Calculated properties

We ran HSE06 on ThZrO4 (space group P-4m2, no. 115) and found that its calculated bandgap energy is 4.48 eV. We ran r2SCAN on MgNi2-type ScFe2 and found that its volume per atom is 14.6 Å3/atom. When ScFe2 (Fd-3m) is measured, the volume is 14.53 Å³/atom (diffraction).